DFT results

trigonal Fe2Co3Ge (P-3m1) by DFT-r2SCAN -> volume 11.6 Å³/atom
tetragonal MgPt2Al (I4/mmm) by DFT-r2SCAN -> volume 14.8 Å³/atom
tetragonal PdSi (P4/nmm) by TM -> volume 13.9 Å³/atom; vs expt.: PdSi (Pnma): volume 14.51 Å³/atom (diffraction)
CsRb2Na15As6 (P31m) by r²SCAN+rVV10 -> volume 28.7 Å³/atom
NaCl-type HgTe by DFT-r2SCAN -> volume 28.3 Å³/atom; vs expt.: HgTe (F-43m): volume 33.50 Å³/atom (diffraction)
tetragonal YTaAl (P4/nmm) by PET-OMAD-S (machine-learned potential) -> volume 21.8 Å³/atom
tetragonal MnCo3Ga2 (P4/mmm) by DFT-PBEsol -> volume 11.3 Å³/atom
monoclinic La3IrPt (C2/m) by DFT-PBEsol -> volume 29.8 Å³/atom
TiVMo2N4 (P3m1) by DFT-r2SCAN -> volume 9.6 Å³/atom
triclinic Ag4B4TeSSe6 (P1) by DFT-r2SCAN -> volume 19.2 Å³/atom
RuRhNi2 (I-4m2) by PET-OMat-S (machine-learned potential) -> volume 12.3 Å³/atom
cubic Hf4AuS8 (F-43m) by PET-OMat-S (machine-learned potential) -> volume 22.5 Å³/atom
rhombohedral Ba2OsRhO6 (R-3) by DFT-r2SCAN -> volume 13.2 Å³/atom
tetragonal RbMgAs (P4/nmm) by DFT-r2SCAN -> volume 28.7 Å³/atom
hexagonal Sr2CaAg6 (P6/mmm) by DFT-PBEsol -> volume 24.6 Å³/atom
Pb7GaSn (P312) by LAK -> volume 33.1 Å³/atom